Computed values

tetragonal Mg1 Mn4 S4 Te1 [I-4m2]
functional: r2SCAN
net moment: 2.00 μB per atom

CrRuP [Pnma], +2.4% biaxial strain in the (001) plane
functional: HLE16
net moment: 0.00 μB per atom

Pb2Cr3As2O2 [I-4m2], -3% biaxial strain in the (001) plane
functional: r2SCAN
remark: doubtful: it relaxed to a cell whose proportions differ from the given one's by over 8%
net moment: 0.40 μB per atom

DySnO [P4/nmm]
functional: PBEsol+SOC
remark: not the ground state
net moment: 1.58 μB per atom

MgCo2O3 [Cmmm]
functional: HISS
net moment: 0.33 μB per atom

ZnCoC4N4Se4 [I-4]
functional: HSE06
net moment: 0.21 μB per atom

orthorhombic Co2 Cu1 Pt1 [Pmmm]
functional: PBEsol+SOC
net moment: 0.93 μB per atom

tetragonal Ge2 Np1 Rh2 [I4/mmm]
functional: TASK
net moment: 0.92 μB per atom

tetragonal Co1 Fe3 Ta4 [P4/mmm]
functional: PBEsol
net moment: 0.52 μB per atom

tetragonal Cr4 Ta3 [I4/mmm], with the lattice vectors of Ta3Nb4
functional: PBEsol
net moment: 0.10 μB per atom

orthorhombic Ni4 Pt3 [Immm], in the ferromagnetic phase
functional: PBEsol
net moment: 0.51 μB per atom

rhombohedral Nb1 Se6 Ta1 V2 [R3]
functional: r2SCAN
net moment: 0.37 μB per atom

monoclinic Fe5 Mn2 Pt3 [P2/m], with the lattice vectors of Mn2Fe5Ni3
functional: PBEsol
remark: doubtful
net moment: 0.47 μB per atom

trigonal Cu1 F6 Li1 V1 [P312]
functional: r2SCAN
remark: doubtful
net moment: 0.11 μB per atom

In2CuCrS4 [Amm2]
functional: PBEsol+SOC
net moment: 0.59 μB per atom

L12 CoPt3, AFM ↑↑↓↓
functional: PBEsol
net moment: 0.00 μB per atom
measured: Co0.25Pt0.75 (Pm-3m): saturation moment per atom 0.7 μB

MnNi6Cu [P4/mmm]
functional: OFR2
net moment: 0.84 μB per atom

IrCo5Ni4 [P3m1], at 7.5 GPa
functional: r2SCAN
net moment: 1.24 μB per atom

orthorhombic Hf1 O8 Ta2 V1 [C222], P = 12 GPa
functional: PBEsol
net moment: 0.21 μB per atom

B2 CoFe
functional: LDA
net moment: 2.14 μB per atom
measured: saturation moment per atom 2.5 μB (ordered CsCl type, 298 K, atomically ordered, approximate value)

Cs2MoOCl5 [I4mm]
functional: MGGAC
net moment: 0.11 μB per atom

Y3TaCo8 [R3m]
functional: r2SCAN
net moment: 0.63 μB per atom

monoclinic Cu1 Te2 V1 [P21/m]
functional: PBEsol
net moment: 0.49 μB per atom

rhombohedral Cr2 Mn1 Se6 Si1 [R3], +2% biaxial strain in (0001), no Poisson relaxation
functional: PBEsol
net moment: 0.95 μB per atom